Simulation summary

NiNa₃O₄ (space group Pmn2₁)
functional: r2SCAN+U
highest magnetic moment on any atom: 2.08 μ_B
saturation magnetization: 0.57 T

PbRb₂O₃ (space group Cmc2₁)
functional: r2SCAN+rVV10
total magnetic moment per atom: 0.00 μB per atom

FeCu₂SiSe₄ (space group I4̄2m)
functional: r²SCAN
volumetric mass density: 5.19 g/cm^3
cohesion energy: 3.78 eV/atom

Sr2Cu3O6 (space group C2/m)
functional: GGA-PBE
volumetric mass density: 4.74 g/cm^3
cohesion energy: 4.40 eV/atom
N(E_F): 0.37 per eV per atom

In₂CaTe₄ (space group I4̄2m)
functional: r²SCAN
E_f: -0.78 eV/atom

MnSiB (space group Pnma)
functional: r²SCAN
total magnetic moment per atom: 0.00 μB per atom

cadmium titanium oxide (space group Pmc2₁)
functional: HSE
calculated minimum direct band gap: 3.97 eV
experiment: CdTiO3 (Pnma): band gap 2.8 eV (powder, diffuse reflectance)

Ni₅Ca (space group P6/mmm)
functional: r²SCAN
highest magnetic moment on any atom: 0.62 μ_B
saturation magnetization: 0.37 T
magnitude of the spin polarization at the Fermi level: 69 %